## Al4PAs2Sb in P3m1, (11-20) surface, 8.2 Å film
PET-MAD-S 1.6 (machine-learned potential) results
γ_surf: 0.65 J/m2

## Zn3HgTe2Se2 in Cm, monoclinic
revPBE results
remark: doubtful: it includes the strain energy of another functional's geometry
formation energy referenced to the Cm phases of HgZn3Se4 and HgZn3Te4: 28.08 meV/atom

## Ba2SrSn3O9 in P4/mmm, V substituting for Sn (site 1 of 2), 1 in 6
LAK results
maximum atom-resolved spin moment: 0.976 Bohr magnetons

## spinel magnesium thioaluminate, neutral Mg monovacancy, supercell size: 28 atoms
DFT-r2SCAN results
average outward movement of the atoms coordinating the defect site: 0.067 Å
maximum host-atom displacement: 0.096 Å

## zinc-blende titanium carbide(110) slab, film thickness 11.7 Å
DFT-PBEsol results
ionization potential: 3.55 eV

## Sn6Ni2CoFe3 in Cmmm, orthorhombic
MACE-MPA-0 (machine-learned potential) results
volume: 17.6 Å^3/atom

## wurtzite gallium arsenide(10-10) slab in P6_3mc, hexagonal, film thickness 10.3 Å
HSE06@PBE results
ionization potential: 5.22 eV
experimental value: GaAs (F-43m): ionisation energy = 5.4 eV

## hexagonal diamond (carbon), (10-10)-oriented surface, 4.3 Å thick hydrogen-passivated film
PBE+D3(BJ) results
conduction band minimum below the vacuum level: 1.04 eV

## niobium phosphide (NbP) in I4_1md, tetragonal, (110)-oriented surface, film thickness 5.9 Å
revPBE results
work function Φ: 3.71 eV

## magnesium metasilicate (MgSiO3) in C2/m, monoclinic
DFT-PBEsol results
volume: 9.2 Å^3/atom
experimental value: MgSiO3 (Pbca): volume = 10.43 Å³/atom (diffraction)

## ZnMg2O3(001) slab in Immm, orthorhombic, film thickness 13.6 Å
rigid-ion Morse (force field) results
γ_surf: 1.99 J/m2

## wurtzite AlN in P63mc, neutral Al vacancy, 36-atom cell
PBE+D3(BJ) results
M_tot per cell: 3 Bohr magnetons
maximum atom-resolved spin moment: 0.219 Bohr magnetons

## Ga2SeS in R3m, sheet, 2 layers
PBE+D3(BJ) results
calculated direct gap Eg,dir: 1.718 eV

## cubic perovskite BaRuO3 in Pm-3m
SevenNet-0 (machine-learned potential) results
volume: 13.5 Å^3/atom
experimental value: BaRuO3 (R-3m): volume = 13.78 Å³/atom (diffraction)

## ordered AlSe0.75S0.25 in P3m1, trigonal, Ge at the Al position (site 3 of 4), substituted fraction x = 1/16
PBE+D3(BJ) results
remark: doubtful
M_tot per cell: 0.108 Bohr magnetons
maximum atom-resolved spin moment: 0.003 Bohr magnetons

## ordered NbAs0.5P0.5(010) slab in Imm2, orthorhombic, film thickness 6.9 Å
DFT-r2SCAN results
work function Φ: 4.70 eV

## ordered Sn0.5Ge0.5O in P4/nmm, tetragonal, neutral antisite Ge on the Sn sublattice, -0.75% biaxial (001) strain, 32-atom supercell, elemental reference states
r2SCAN+rVV10 results
remark: doubtful: it includes the strain energy of another functional's geometry
energy of formation: 0.68 eV

## wurtzite AlAs in P63mc, Se substituting for As, 1 in 18
DFT (LDA) results
remark: doubtful
M_tot per cell: 0.001 Bohr magnetons
maximum atom-resolved spin moment: 0.000 Bohr magnetons

## CaFCl(11-20) slab in P6_3/mmc, hexagonal, film thickness 5.9 Å
revPBE results
remark: doubtful: it includes the strain energy of another functional's geometry
γ_surf: 0.37 J/m2

## Al4As3F3 in Cm, (010) surface, 7.9 Å film
HSE06@PBE results
calculated band gap: 2.63 eV

## AuAg in P4/mmm, tetragonal
DFT-PBE results
volume: 17.7 Å^3/atom

## HgCdSeTe(11-20) slab in P3m1, trigonal, film thickness 4.6 Å
DFT (LDA) results
ionization potential: 5.74 eV

## Hf3Ge2 in P4/mbm
DFT-PBEsol results
volume: 18.4 Å^3/atom

## ordered Ge0.4Si0.6 in Cm, monoclinic, As at the Si position (site 4 of 6), substituted fraction x = 1/18
DFT (LDA) results
remark: doubtful: it includes the strain energy of another functional's geometry
substitutional energy: 0.50 eV